{"compound": "Ta", "space_group": "Im-3m", "system": "at 16 GPa", "method": "PBEsol", "theoretical band gap [eV]": 0.00, "measured": "Ta (Im-3m) at ambient pressure: band gap = 0 eV (a metal, no gap)"}
{"compound": "InP", "system": "at 1.5 GPa", "method": "PBEsol", "mean lattice thermal conductivity at 300 K [W/(m K)]": 63.51, "mean lattice thermal conductivity at 300 K with a single isotope of each element [W/(m K)]": 64.25, "measured": "InP (F-43m) at ambient pressure: thermal conductivity = 68 W/(m K) (300 K, handbook value)"}
{"compound": "KI", "space_group": "Fm-3m", "method": "PBEsol", "remark": "without LO-TO splitting", "highest zone-center phonon [cm-1]": 99, "measured": "KI (Fm-3m): highest zone-centre phonon = 101 cm⁻¹ (film, far-infrared transmission)"}
{"compound": "AlB2-type LuB2", "space_group": "P6/mmm", "method": "r2SCAN", "resistivity from phonons at 300 K (in the basal plane) [μΩ cm]": 10.15, "resistivity from phonons at 300 K (along c) [μΩ cm]": 10.39, "electron-phonon coupling constant λ": 0.371, "electrons' mean free path at 300 K [nm]": 11.96}
{"compound": "B3 ZnO", "system": "+3% biaxial strain in the (111) plane, other dimensions held", "method": "HSE06@PBE", "theoretical smallest direct gap [eV]": 2.266, "measured": "unstrained ZnO (zinc blende, F-43m): band gap = 3.27 eV"}
{"compound": "LaNiC2", "space_group": "Amm2", "method": "PBEsol", "volume [Å³/atom]": 13.5}
{"compound": "CaCu5-type YCu5", "space_group": "P6/mmm", "method": "PET-OMat-S (machine-learned potential)", "volume [Å³/atom]": 14.9, "measured": "volume = 14.81 Å³/atom (diffraction)"}
{"compound": "KSnSb", "space_group": "P63mc", "method": "HSE06", "theoretical smallest direct gap [eV]": 0.823}